Li3V3ZnO8 (C2/m) by PBE+U -> magnetization M 0.1 Bohr magnetons per atom
Eu2HgAl (Fm-3m) by DFT-LDA -> magnetization M 3.6 Bohr magnetons per atom
MoVS4 (P-6m2), ε_biax = -0.8% in the (0001) plane by PBE+D3(BJ) -> magnetization M 0.1 Bohr magnetons per atom
NiMn2Zn (P4/mmm) by GGA-PBEsol -> magnetization M 1.8 Bohr magnetons per atom
VSnAs2Cl2 (P2/m), at 2 GPa by DFT-LDA -> magnetization M 0.1 Bohr magnetons per atom
MnZnS2 (Cm), ε_biax = +1.5% in the (010) plane by GGA-PBEsol -> magnetization M 0.0 Bohr magnetons per atom
Pb2NiMoO6 (Fm-3m) by LAK -> magnetization M 0.2 Bohr magnetons per atom
Sc2BiFeO6 (Cm), under biaxial strain of +2% in the (001) plane, other dimensions fixed by PBE+U -> magnetization M 0.5 Bohr magnetons per atom
Fe7Co6Ni (P2/m), ε_biax = -0.5% in the (001) plane by r²SCAN -> magnetization M 2.3 Bohr magnetons per atom
Cu2CoSiS4 (I-42m), P = 2.5 GPa by TPSS -> magnetization M 0.0 Bohr magnetons per atom
Hf2MnCo (I4/mmm) by GGA-PBEsol -> magnetization M 0.0 Bohr magnetons per atom
Co5Cu (P-6m2), +3% biaxial strain in the (0001) plane, other dimensions held by GGA-PBE -> magnetization M 1.4 Bohr magnetons per atom
Mn2NF2Cl (Pmmm) by GGA-PBE (remark: not the ground state) -> magnetization M 1.1 Bohr magnetons per atom
Sr3FeCoO6 (R-3c) by PBE+U -> magnetization M 0.5 Bohr magnetons per atom
ReSeTe (P-6m2) by GGA-PBE -> magnetization M 0.1 Bohr magnetons per atom
LaCrGe3 (P6_3/mmc), ε_biax = -1.5% in the (11-20) plane by r²SCAN -> magnetization M 0.3 Bohr magnetons per atom [expt.: unstrained LaCrGe3 (hexagonal, P63/mmc): saturation moment per atom = 0.25 μB]
MnPtAs (F-43m), opposite spins on successive (111) layers by GGA-PBE -> magnetization M 0.0 Bohr magnetons per atom
CoCu (Pm-3m) by GGA-PBE -> magnetization M 0.7 Bohr magnetons per atom
CrGaS2Br2 (Pmm2) by HSEsol -> magnetization M 0.5 Bohr magnetons per atom
Eu3Y7RhCd3 (P6_3/mmc) by PBE+U -> magnetization M 0.0 Bohr magnetons per atom
Gd2Co12P7 (P-6) by PBE+U -> magnetization M 0.9 Bohr magnetons per atom
Nb3Cr2N5 (C2/m) by GGA-PBE -> magnetization M 0.5 Bohr magnetons per atom
hcp nickel by DFT-LDA -> magnetization M 0.6 Bohr magnetons per atom [expt.: Ni (fcc, Fm-3m): saturation moment per atom = 0.6 μB]
CoNiSi (F-43m), on the lattice of PtNiSi by r²SCAN -> magnetization M 0.7 Bohr magnetons per atom
CsRbMnHgF6 (P4_2/mmc) by PBE+U -> magnetization M 0.5 Bohr magnetons per atom
CuAlCr4S8 (F-43m) by GGA-PBE -> magnetization M 0.9 Bohr magnetons per atom
Sr2HfFeO6 (Fm-3m), ε_biax = -1.6% in the (001) plane by GGA-PBEsol -> magnetization M 0.2 Bohr magnetons per atom
vanadyl molybdate (P4/n) by r²SCAN -> magnetization M 0.1 Bohr magnetons per atom
TaTiCo6Al4 (Pmm2), ε_biax = -0.5% in the (001) plane by GGA-PBE -> magnetization M 0.3 Bohr magnetons per atom
Pb2TiRuO6 (Pmm2), ε_biax = -0.8% in the (001) plane by vdW-DF-cx -> magnetization M 0.1 Bohr magnetons per atom
B2 CoTi (Pm-3m) by DFT-LDA -> magnetization M 0.0 Bohr magnetons per atom
MnFe2Pt (Pmm2), +3% uniaxial strain along [010] by DFT-LDA -> magnetization M 2.3 Bohr magnetons per atom